{"formula": "CuAu-ordered AlAs2Ga", "sg": "P-4m2", "xc": "DFT-PBEsol", "bulk modulus B0 [GPa]": 72}
{"formula": "Bi3SbTe6", "sg": "Cm", "case": "sheet, 2 layers", "xc": "rVV10", "cleavage energy [J/m²]": 0.4}
{"formula": "tetragonal C2HfZr(100) slab", "sg": "P4/nmm", "case": "6.6 Å thin film", "xc": "DFT-PBE", "remark": "doubtful: it includes the strain energy of another functional's geometry", "surface energy per unit area [J/m²]": 3.4}
{"formula": "hexagonal CoRe3(10-10) slab", "sg": "P63/mmc", "case": "13.8 Å thin film", "xc": "DFT-PBE", "average DOS within approximately ±0.2 eV of the Fermi level [states/eV per atom]": 0.926}
{"formula": "Al2GeSiO7", "sg": "Cm", "case": "(010) surface, 11.8 Å film", "xc": "DFT-r2SCAN", "mean nearest-neighbour distance [angstrom]": 1.706, "separation of the film's two opposite outermost atomic planes [angstrom]": 10.81, "separation of the closest pair of atoms [angstrom]": 1.591}
{"formula": "ScZn3", "sg": "P63/mmc", "case": "(0001) surface, 8.6 Å film", "xc": "DFT-PBE", "computed band-gap energy [eV]": 0.0}
{"formula": "trigonal magnesium germanium nitride (MgGeN2)", "sg": "P3m1", "case": "+1.6% biaxial strain in the (0001) plane, indexed on the ordered cell", "xc": "DFT-PBEsol", "lattice constant a [angstrom]": 3.260, "cell length c [angstrom]": 5.326}
{"formula": "rhombohedral B6N5P", "sg": "R3", "case": "neutral P antisite on the B site (site 1 of 4), 48 atoms/cell", "xc": "DFT-r2SCAN", "average outward breathing displacement of the defect's nearest neighbours [angstrom]": 0.255, "displacement d_max of the most displaced host atom [angstrom]": 0.276}
{"formula": "Ga6P3Sb2As", "sg": "C2", "case": "(100) surface, 18.4 Å film", "xc": "DFT-PBE", "EA [eV]": 4.1}
{"formula": "rhombohedral Al2InO6Sc", "sg": "R3", "case": "neutral In antisite on the Al site (site 1 of 2), 40-site supercell, all Δμ = 0 relative to the elemental phases", "xc": "DFT-r2SCAN", "remark": "doubtful", "formation energy E_f [eV]": 4.4}
{"formula": "Ti9Se2", "sg": "Pbam", "case": "(010) surface, 23.0 Å film", "xc": "DFT (LDA)", "remark": "doubtful: it includes the strain energy of another functional's geometry", "surface energy per unit area [J/m²]": 1.7}
{"formula": "AgAlO2", "sg": "Pna21", "case": "(010) surface, 10.3 Å film", "xc": "RPBE", "computed band-gap energy [eV]": 0.9, "experiment": "AgAlO2 (Pna21): optical gap 2.8 eV (give or take 0.1, at an unstated temperature, by diffuse reflectance, on a powder)"}
{"formula": "orthorhombic CdMnTe2(100) slab", "sg": "Pmn21", "case": "6.9 Å thin film", "xc": "PET-OMat-S (machine-learned potential)", "remark": "not the ground state", "surface energy per unit area [J/m²]": 0.2}
{"formula": "N4O3Si3Y2 melilite", "xc": "DFT-PBE", "lattice constant a [angstrom]": 7.639, "cell length c [angstrom]": 4.940, "crystallographic density Dx [g/cm3]": 4.218, "mean nearest-neighbour distance [angstrom]": 1.805, "separation of the closest pair of atoms [angstrom]": 1.657, "experiment": "a = 7.597, c = 4.908 Å (melilite (akermanite type))"}
{"formula": "TiTaSi4", "sg": "Amm2", "case": "(010) surface, 3.5 Å film", "xc": "r2SCAN+SOC", "remark": "doubtful: it includes the strain energy of another functional's geometry", "surface energy per unit area [J/m²]": 2.1}
{"formula": "SnGeSi2O8", "sg": "P1", "xc": "DFT-PBE", "remark": "doubtful", "harmonic mean of the directional hole effective masses [m_e]": 2.410}
{"formula": "tetragonal CdPb3S2Se2", "sg": "I4/mmm", "xc": "r2SCAN+rVV10", "remark": "doubtful: it includes the strain energy of another functional's geometry", "mixing energy relative to Pb2SSe and Cd2SSe in the P4/mmm structure [meV per atom]": 27.05}
{"formula": "monoclinic AsPSnZn(010) slab", "sg": "Cc", "case": "12.2 Å thin film", "xc": "DFT-r2SCAN", "mean nearest-neighbour distance [angstrom]": 2.421, "separation of the film's two opposite outermost atomic planes [angstrom]": 10.64, "separation of the closest pair of atoms [angstrom]": 2.322}
{"formula": "orthorhombic MoNb2S8W", "sg": "Pmm2", "case": "Ta at the Nb position (site 1 of 2), 1/8 substitution", "xc": "DFT-r2SCAN", "average DOS within approximately ±0.4 eV of the Fermi level [states/eV per atom]": 0.394}
{"formula": "tetragonal O8Ti3Zr", "sg": "P-42m", "xc": "DFT-PBEsol", "ω_max(Γ) of the simulation cell [cm^-1]": 769.8}
{"formula": "tetragonal BaO2Sr(110) slab", "sg": "P4/mmm", "case": "8.0 Å thin film", "xc": "PBE0@PBE", "valence band maximum below the vacuum level [eV]": 4.6}
{"formula": "HfP", "sg": "Fm-3m", "case": "(001) surface, 13.1 Å film", "xc": "DFT-PBEsol", "work function φ [eV]": 3.8}
{"formula": "TaW2", "sg": "Fmmm", "xc": "PET-OMat-S (machine-learned potential)", "volume [Å^3/atom]": 17}
{"formula": "rhombohedral CdHgTe2", "sg": "R3m", "xc": "Stillinger-Weber (force field)", "volume [Å^3/atom]": 34}
{"formula": "monoclinic GeSe4Sn", "sg": "P2/m", "xc": "PBE+D3", "remark": "doubtful", "average DOS within approximately ±0.2 eV of the Fermi level [states/eV per atom]": 0.136}
{"formula": "monoclinic BiSbSeTe2", "sg": "P2/m", "xc": "r2SCAN+D3(BJ)", "ΔEf [eV/atom]": -0.3}
{"formula": "tetragonal Ba3Hf2O9Zr", "sg": "P4/mmm", "case": "neutral missing Ba atom (site 1 of 2), 30 atoms/cell", "xc": "DFT-PBEsol", "average outward breathing displacement of the defect's nearest neighbours [angstrom]": 0.072, "displacement d_max of the most displaced host atom [angstrom]": 0.111}
{"formula": "orthorhombic titanium orthosilicate (TiSiO4)", "sg": "Cmmm", "case": "(100) slab, 12.6 Å thin film", "xc": "DFT-PBE", "surface energy per unit area [J/m²]": 0.6}
{"formula": "monoclinic Cd6SSeTe4", "sg": "Cm", "xc": "DFT-PBEsol", "average distance from S to its 4 nearest neighbors [angstrom]": 2.573, "average distance from Te to its 4 nearest neighbors [angstrom]": 2.800}
{"formula": "rhombohedral Mg3O5Zn2", "sg": "R-3m", "case": "P at the O position (site 3 of 3), 1/20 substitution", "xc": "SevenNet-l3i5 (machine-learned potential)", "energy of substitution [eV]": 5.5}
{"formula": "α-tin", "case": "neutral Sn vacancy, 32-site supercell, all Δμ = 0 relative to the elemental phases", "xc": "MACE-MPA-0 (machine-learned potential)", "formation energy E_f [eV]": 1.0, "experiment": "Sn (β, I41/amd): vacancy formation energy 0.51 eV"}
{"formula": "monoclinic Al4AsSb3", "sg": "Cm", "xc": "DFT-PBEsol", "separation of the closest pair of atoms [angstrom]": 2.475}